{"formula": "InGa5P6", "sg": "P3m1", "case": "+5.4% shear strain between [1-100] and [11-20]", "xc": "LDA", "theoretical E_gap [eV]": 0.56}
{"formula": "NaScF4", "sg": "R-3m", "xc": "B3LYP", "theoretical E_gap [eV]": 8.89}
{"formula": "ordered W0.5Mo0.5Se2", "sg": "P-6m2", "xc": "vdW-DF-C09", "theoretical E_gap [eV]": 0.81, "measured": "W0.5Mo0.5Se2 (monolayer, P63/mmc): optical gap 1.57 eV (monolayer, 300 K, photoluminescence)"}
{"formula": "BaSrTi2O6", "sg": "Pmm2", "xc": "LDA", "theoretical E_gap [eV]": 1.88, "measured": "Ba0.5Sr0.5TiO3 (alloy, Pm-3m): optical gap 3.2 eV (film, spin-coated at 8000 rpm on Si, annealed at 850 C, Tauc plot from reflectance)"}